MACE-MPA-0+D3(BJ) (machine-learned potential) predicts that ZrSnSe4 (P-3m1) ((0001) biaxial strain, ε = -2.4%) has a volume of 24.1 Å³/atom.
DFT-PBE gives GeSi7 (I-42m) a volume of 20.8 Å³/atom.
LAK gives AlGaPAs (Pmc21) (remark: doubtful) an electron effective mass of 0.31 m_e.
DFT-PBE predicts that TiRuO4 (Pmn21) has a magnetic moment of 0.03 μB/atom.
DFT-PBE predicts that In5AgTe3 (P-62m) (cell parameters taken from Na5AgTe3) has a density of states within about 0.2 eV of the Fermi level of 0.376 states/eV per atom.
DFT-PBE gives SrPbTi2O6 (P4/mmm) (uniaxial ε_[001] = -3%, ε_⊥ = 0) a calculated band gap of 1.93 eV. Experiment gives Pb0.5Sr0.5TiO3 (alloy) an optical gap of 3.55 eV (film).
PBE+D3(BJ) predicts that HfSSe (P3m1) ((0001) biaxial strain, ε = +2%) has a strain normal to the (0001) plane of -0.846 %.
DFT-PBE predicts that BaMnCu9P4 (C2/m) has a formation energy of -0.24 eV/atom.
DFT-PBEsol predicts that MgCd3Zn2S6 (P3m1) has a hole mass (harmonic mean over directions) of 0.444 m_e, a shear modulus (Hill average) of 20.75 GPa, a Young's modulus (Hill average) of 56.27 GPa, an elastic constant C11 of 91.62 GPa and an elastic constant C12 of 51.63 GPa.
DFT-PBE predicts that CoPtFe2 (P2/m) has a calculated band gap of 0.00 eV.
PET-OMat-S (machine-learned potential) gives GeSi2N4 (P21/m) a volume of 11.3 Å³/atom.
DFT (r2SCAN) predicts that Ge2BiSb3Te8 (Cm) (under an applied pressure of 1 GPa) has a calculated band gap of 0.00 eV.
MACE-MPA-0 (machine-learned potential) predicts that B1 silver monochloride ((111) biaxial strain, ε = -1%) has an energy relative to the unstrained cell of 0.416 meV/atom and a mean in-plane stress, positive in tension of -0.297 GPa.
revPBE gives rocksalt indium mononitride a volume of 13.2 Å³/atom. As measured, InN (P63mc) has a volume of 15.39 Å³/atom (diffraction).
hybrid DFT (HSE06) predicts that Al4P2AsSb (Pmm2) (under biaxial strain of -3% in the (010) plane, other dimensions fixed) has a calculated band gap of 0.89 eV.
DFT-PBE gives CdZnSn2O6 (R3) ((0001) biaxial strain, ε = -2.4%) a volume of 12.4 Å³/atom.
DFT-PBEsol predicts that Mg2CdZnO4 (P4/mmm) ((110) biaxial strain, ε = -2%) has an energy relative to the unstrained cell of 8.499 meV/atom and a mean in-plane stress, positive in tension of -6.265 GPa.
r2SCAN+rVV10 gives h-BN (P63/mmc) (+1.5% biaxial strain in the (0001) plane) a volume of 9.1 Å³/atom. In experiments on unstrained BN (P63/mmc), the volume is 9.04 Å³/atom (diffraction).
HSE06@PBE gives InGa2N3 (Cmc21) a calculated band gap of 1.97 eV.
PBEsol+D3(BJ) predicts that GaInN2 (R-3m) ((0001) biaxial strain, ε = -2.4%) has a calculated band gap of 0.67 eV. In the lab, In0.5Ga0.5N (alloy, wurtzite, P63mc) shows a band gap of 1.75 eV (film, 295 K, optical absorption).
PBE+D3(BJ) predicts that Ti5AlI2 (I4/mmm) (-3% uniaxial strain parallel to [001]) has a lattice constant a of 3.932 Å, a lattice constant c of 21.35 Å, a density of 5.233 g/cm³, a mean distance to the nearest neighbour of 2.799 Å, a shortest distance from I to its first shell of neighbours of 2.856 Å and a longest distance from I to its first shell of neighbours of 2.856 Å.
CHGNet 0.3.0 (machine-learned potential) gives Co2Al13Cd (Amm2) (+0.5% biaxial strain in the (001) plane) (remark: doubtful: it relaxed to a cell whose proportions differ from the given one's by over 8%) a volume of 17.0 Å³/atom.
B3LYP predicts that TiAlI6 (R3) (on the lattice of TiCrI6) has a largest spin moment on one atom of 0.878 μB.
DFT-PBEsol predicts that Al3PAs2 (P3m1) (remark: without LO-TO splitting) has a highest zone-center phonon of 426 cm-1.
PBE+D3(BJ) predicts that titanium disulphide (P-3m1) ((0001) biaxial strain, ε = +1.5%) (remark: doubtful) has a density of states within about 0.2 eV of the Fermi level of 0.155 states/eV per atom.
DFT-PBEsol gives MnFeGaAs (P21) (+1.5% biaxial strain in the (010) plane) a magnetic moment of 0.76 μB/atom.
DFT-PBE predicts that Ag2FCl (R-3m) (cell parameters taken from Ag2FBr) (remark: doubtful: the gap is so narrow that the bands may be crossed or inverted) has a calculated band gap of 0.06 eV.
DFT-PBEsol gives GeSi4 (R3m) (+3% uniaxial strain along [11-20], other dimensions held) an energy relative to the unstrained cell of 9.753 meV/atom and a uniaxial stress, positive in tension of 4.934 GPa.
SevenNet-0 (machine-learned potential) gives Cs3YbF6 (Fm-3m) (remark: doubtful: the cell is unstable against strain in DFT) a bulk modulus of 25 GPa.
PET-OMat-S (machine-learned potential) gives ZnAl2 (P-3m1) a lowest optical phonon at the zone centre (negative if imaginary) of 94.35 cm⁻¹.
DFT-PBEsol predicts that bcc elemental iron (Im-3m) has a density of states within about 0.2 eV of the Fermi level of 0.950 states/eV per atom, a mean Fermi velocity of 4.122 10⁵ m/s, a spin polarisation near the Fermi level of 45.84 %, a shear modulus (Hill average) of 100.9 GPa, a Young's modulus (Hill average) of 264.3 GPa and an elastic constant C11 of 328.2 GPa. When it is measured, the shear modulus is 81.6 GPa (293 K, soft), the Young's modulus is 212 GPa (polycrystal, 293 K, flexural resonance) and the C11 is 226 GPa (α, 298 K).
DFT-PBEsol predicts that CrTiCN (Cm) ((001) biaxial strain, ε = -0.75%) has a volume of 8.9 Å³/atom.